First-principles data

TiAuAl (space group P63/mmc) was studied in DFT-PBEsol, where its volume equals 16 Å³ per atom.

Within DFT-PBEsol, V5Se4 (space group I4/m) is found to have a volume of 15 Å³ per atom.

Within HSEsol, MoW3Cr9 (space group R3m) is found to have a volume of 12 Å³ per atom.

Within DFT-PBEsol, Cu2Al (space group I41/amd) is found to have a volume of 12 Å³ per atom.

vacancy-ordered double perovskite K2TiCl6 (space group Fm-3m) was studied in DFT-HSE06, where its volume equals 27 Å³ per atom. When it is measured, the volume is 26.08 Å³/atom (diffraction).

KCuO2 (space group Cmcm) was studied in DFT-PBEsol, where its volume equals 17 Å³ per atom. In experiments on it, the volume is 17.39 Å³/atom (diffraction).

Rb3As2 (space group C2/c) was studied in MACE-MPA-0 (machine-learned potential), where its volume equals 39 Å³ per atom.

Cu2GeSSe2 (space group Cmc21) was studied in r2SCAN+rVV10, where its volume equals 20 Å³ per atom.

rhombohedral KO3I (space group R3m) was studied in MACE-MPA-0 (machine-learned potential), where its volume equals 19 Å³ per atom. Experimentally, KO3I (P1) has a volume of 17.78 Å³/atom (diffraction).

Within PET-OMat-S (machine-learned potential), Rb2AgCoCl6 (space group P-3m1) is found to have a volume of 29 Å³ per atom.

Within PET-MAD-S 1.6 (machine-learned potential), BaScP (space group P4/nmm) is found to have a volume of 32 Å³ per atom.

Sb3AsS6 (space group P21/m) was studied in rVV10, where its volume equals 26 Å³ per atom.

Within PET-OMAD-S (machine-learned potential), Ir4CuGa3 (space group Fmmm) is found to have a volume of 13 Å³ per atom.

Within MACE-MPA-0 (machine-learned potential), MgCdHgZnS4 (space group I-4) is found to have a volume of 24 Å³ per atom.

Na2PtO3 (space group C2/m) was studied in DFT-r2SCAN, where its volume equals 11 Å³ per atom. In the lab, Na2PtO3 (C2/c) shows a volume of 11.23 Å³/atom (diffraction).

Within PET-OMAD-S (machine-learned potential), Li2ScInTe4 (space group Fdd2) is found to have a volume of 26 Å³ per atom.